1. NaScNCl (R3m), neutral N vacancy, 52-atom cell, from the pure elements: DFT (PBEsol) defect formation energy 4.22 eV
2. ferroelectric LN(11-20) slab (R3c), film thickness 7.6 Å: HSE06@PBE calculated smallest direct gap 4.634 eV; vs observed: bulk LiNbO3 (R3c): smallest direct gap 4.3 eV (single crystal, 298 K, direct transition)
3. rhombohedral ordered Sn0.2Ge0.8Se0.2Te0.8(11-20) slab (R3m), film thickness 4.2 Å: TPSS electron affinity 3.88 eV
4. monoclinic arsenic selenide (As2Se3) (P2_1/c), free-standing 2D crystal, 3-layer: PBE+D3(BJ) ionization energy 5.03 eV
5. hexagonal perovskite cesium magnesium trichloride, Vac_Cl^0 center, 30 atoms/cell: DFT (PBE) net spin moment of the cell 0.999 μB, largest spin moment on one atom 0.047 μB
6. rhombohedral Li2GeWO6 (R-3): PET-OMAD-S (machine-learned potential) volume 9.5 Å³/atom
7. Pt5S2Se8 (P-3m1): DFT-LDA density of states within about 0.4 eV of the Fermi level 0.267 states/eV per atom
8. orthorhombic PtNiAl2(1 0 0) slab (Pmn2_1), film thickness 4.1 Å: PBE+rVV10L work function 4.76 eV
9. Sn2Si3Ge5 (Imm2): PET-OMAD-S (machine-learned potential) shear modulus (Hill average) 33.43 GPa, Young's modulus (Hill average) 85.26 GPa, Poisson's ratio (Hill average) 0.275, Vickers hardness (empirical estimate) 5.048 GPa
10. trigonal ordered AlAs0.5Sb0.5 (P3m1): DFT-LDA calculated widest gap near the Fermi level 0.428 eV, calculated gap between filled and empty levels 0.428 eV
11. gamma-yttrium pyrosilicate(0 1 0) slab, film thickness 10.8 Å: HSE06@PBE ionization energy 7.70 eV
12. rhombohedral ordered PbS0.5Te0.5(11-20) slab (R-3m), film thickness 8.9 Å: LAK electron affinity 3.30 eV
13. hexagonal ordered Hf0.5Zr0.5 (P-6m2), Hf_Zr^0 center, 36 atoms/cell: DFT (PBE) density of states within about 0.4 eV of the Fermi level 0.935 states/eV per atom
14. monoclinic ZrPtS2Se2 (Pm): GLLB-SC hole mass (harmonic mean over directions) 0.613 m_e
15. β-tin(IV) nitride (P6_3/m), Vac_N^0 center (site 1 of 2), Sn-rich limit, 28-atom supercell: PBE+D3(BJ) (remark: doubtful: it includes the strain energy of another functional's geometry) defect formation energy 1.47 eV
16. δ′-niobium mononitride, C_N center, 1 of 18 replaced: DFT-LDA (remark: doubtful: it includes the strain energy of another functional's geometry) substitution energy 2.15 eV
17. GaSe (P-6m2): PBE+D3(BJ) lattice constant a 3.780 Å, lattice constant c 15.87 Å, density 5.031 g/cm³, mean distance to the nearest neighbour 2.467 Å, mean spacing of the layers 7.934 Å; vs observed: a = 3.755, c = 15.946 Å (ε (2H)); GaSe (hexagonal): density 5.03 g/cm³ (300 K)
18. ScInN2, (110) film, about 9 Å thick ({100} on the underlying cubic axes): DFT (PBE) electron affinity 3.65 eV
19. BaSrOI2 (Ima2): PBE+D3 (remark: doubtful) hole mass (harmonic mean over directions) 1.216 m_e
20. monoclinic ordered GeS0.5Se0.5 (Cm): DFT (PBEsol) calculated widest gap near the Fermi level 0.256 eV, calculated gap between filled and empty levels 0.256 eV; vs observed: GeS0.5Se0.5 (alloy, Pnma): band gap 1.38 eV (polarised absorption and photoreflectance)
21. tetragonal Ni2MnGa(1 0 0) slab (I4/mmm), film thickness 7.5 Å: DFT-LDA (remark: doubtful: it includes the strain energy of another functional's geometry) surface energy 2.34 J/m2
22. hexagonal ordered In0.5Ga0.5Te (P-6m2), Ga_Te^0 center (next to 3 In), 32 atoms/cell: PBE+D4 (remark: doubtful) net spin moment of the cell 0.335 μB, largest spin moment on one atom 0.028 μB
23. hexagonal diamond (carbon), (10-11) slab, H-terminated 4.8 Å slab: PBE0@PBE electron affinity 0.38 eV
24. cubic PdTeSe (P2_13): DFT (PBE) density of states within about 0.4 eV of the Fermi level 0.541 states/eV per atom
25. SnPtS4 (C2/m): LDA (VWN) hole mass (harmonic mean over directions) 0.506 m_e
26. rhombohedral silver aluminium telluride (AgAlTe2) (R-3m), Vac_Te^0 center, 52 atoms/cell: DFT (PBE) mean outward shift of the defect site's first shell of neighbours 0.189 Å, largest shift of a host atom 0.300 Å
27. ordered SnPtS2Te1.5Se0.5, free-standing 2D crystal: rev-vdW-DF2 (remark: doubtful) ionization energy 4.84 eV
28. zinc-blende GaSb (F-43m), (110) surface, 8.8 Å film: DFT (PBE) mean distance to the nearest neighbour 2.678 Å, distance between the film's outermost nuclei 7.167 Å, shortest distance between two atoms 2.665 Å
29. rhombohedral CoAl4 (R-3m): MEAM (force field) shear modulus (Hill average) 40.82 GPa, Young's modulus (Hill average) 108.4 GPa, elastic constant C11 174.2 GPa, elastic constant C12 93.20 GPa, elastic constant C13 76.52 GPa, elastic constant C33 125.6 GPa
30. orthorhombic tantala (Ta2O5) (Cmmm), (0 1 0) slab, film thickness 13.1 Å: DFT (PBE) surface energy 0.59 J/m2
31. GeSi3C3Sn (R3m), (11-20) surface, 6.7 Å film: DFT (PBE) (remark: doubtful: it includes the strain energy of another functional's geometry) surface energy 0.98 J/m2
32. In2GaAl2N5 (R3m), neutral Al-on-In antisite (site 1 of 2), 30-atom cell, from the pure elements: SevenNet-0+D3(BJ) (machine-learned potential) defect formation energy -3.37 eV